{"formula": "Cs2SnCl4I2", "sg": "I4/mmm", "xc": "OFR2", "spectral reflectance at 589 nm [%]": 13.80, "optical constant n at 589 nm": 2.168, "extinction coefficient κ (λ = 589 nm)": 0.159, "optical constant n at 193 nm": 2.182, "extinction coefficient κ (λ = 193 nm)": 0.854}
{"formula": "GaBiS", "sg": "C2/m", "case": "+1% biaxial strain in the (100) plane", "xc": "mBEEF", "calculated band-gap energy [eV]": 0.40}
{"formula": "LaFeO3", "sg": "R-3c", "case": "spins up-down-up-down", "xc": "WC", "calculated band-gap energy [eV]": 0.42}
{"formula": "Ag8CuSn3", "sg": "P3m1", "case": "at 2 GPa", "xc": "HSE06+D3(BJ)", "calculated band-gap energy [eV]": 0.00}
{"formula": "LaCa6", "sg": "R-3", "xc": "PET-OMat-S (machine-learned potential)", "lowest zone-center optical phonon frequency (negative if imaginary) [cm-1]": 32.33}
{"formula": "SnCdSSe", "sg": "P2/m", "xc": "DFT (PBEsol)", "volume [Å^3/atom]": 23.0}
{"formula": "LaB4C4", "sg": "P-6m2", "xc": "r2SCAN meta-GGA", "unit-cell parameter a [Å]": 5.396, "cell length c [Å]": 4.642, "density ρ [g cm⁻³]": 3.266, "mean distance to the closest neighbouring atom [Å]": 1.687}
{"formula": "FeAg2", "sg": "Pnma", "xc": "MACE-MPA-0 (machine-learned potential)", "lowest zone-center optical phonon frequency (negative if imaginary) [cm-1]": 27.94}
{"formula": "TiV3W8", "sg": "P-4m2", "xc": "DFT (PBEsol)", "net magnetic moment μ [μ_B/atom]": 0.08}
{"formula": "H2GaCl5", "sg": "P1", "xc": "r2SCAN meta-GGA", "calculated band-gap energy [eV]": 5.01}
{"formula": "Cs2AlGaC4O12", "sg": "P-1", "xc": "HSE06 hybrid DFT", "E_onset (α = 10 μm⁻¹) [eV]": 7.157, "spectral reflectance at 589 nm [%]": 5.545, "optical constant n at 589 nm": 1.616, "extinction coefficient κ (λ = 589 nm)": 0.000, "optical constant n at 193 nm": 1.851, "extinction coefficient κ (λ = 193 nm)": 0.009}
{"formula": "SrCuSeF", "sg": "P4/nmm", "case": "+0.75% biaxial strain in the (001) plane", "xc": "DFT (PBEsol)", "remark": "doubtful", "hole conductivity effective mass (directional harmonic mean) [m_e]": 0.616}
{"formula": "SiN2", "sg": "Pa-3", "case": "+2.4% biaxial strain in the (001) plane, other dimensions held", "xc": "HSE06+BSE", "index of refraction at 589 nm (excitons included)": 2.343}
{"formula": "C10H12N2O8Se2", "sg": "P-1", "xc": "DFT-LDA", "remark": "doubtful: it includes the strain energy of another functional's geometry", "formation energy [eV per atom]": -0.34}
{"formula": "Pb5GeO8", "sg": "P-1", "case": "+2% biaxial strain in the (001) plane, other dimensions held", "xc": "LAK", "remark": "doubtful", "hole conductivity effective mass (directional harmonic mean) [m_e]": 1.785}
{"formula": "Ga2F3", "sg": "C2/m", "case": "at 16 GPa", "xc": "HSE06 hybrid DFT", "calculated band-gap energy [eV]": 2.42}
{"formula": "Sc2In3YSb6", "sg": "P3m1", "xc": "MACE-MPA-0 (machine-learned potential)", "lowest zone-center optical phonon frequency (negative if imaginary) [cm-1]": 29.00}
{"formula": "C12H10Cl2ZnN2O4", "sg": "P-1", "xc": "HSE06+D3(BJ)", "volume [Å^3/atom]": 10.5}
{"formula": "TaNbVWTe8", "sg": "Cm", "case": "+1.5% biaxial strain in the (100) plane", "xc": "rVV10", "volume [Å^3/atom]": 27.7}
{"formula": "Sn2CdZnSe4", "sg": "I-42m", "xc": "PET-OMat-S (machine-learned potential)", "remark": "without LO-TO splitting", "ω_max(Γ) [cm-1]": 163}
{"formula": "TiSe2", "sg": "R-3m", "experimental value": "TiSe2 (P-3m1): volume = 21.80 Å³/atom (diffraction)", "xc": "r2SCAN+D3(BJ)", "volume [Å^3/atom]": 22.5}
{"formula": "NaAuTe2", "sg": "C2/m", "case": "+2% biaxial strain in the (001) plane", "xc": "r2SCAN meta-GGA", "remark": "doubtful", "cell length c [Å]": 6.845, "strain along the (001) plane normal [%]": -1.938}
{"formula": "Cu4NiSn", "sg": "C2", "xc": "r2SCAN meta-GGA", "density ρ [g cm⁻³]": 9.299, "mean distance to the closest neighbouring atom [Å]": 2.561, "unit-cell parameter a [Å]": 8.011, "b-axis lattice constant [Å]": 4.537, "cell length c [Å]": 4.945, "β angle of the conventional unit cell [°]": 120.9}
{"formula": "Fe3PtPdNi7", "sg": "Pmmm", "xc": "AM05", "remark": "doubtful: it includes the strain energy of another functional's geometry", "formation energy [eV per atom]": -0.07}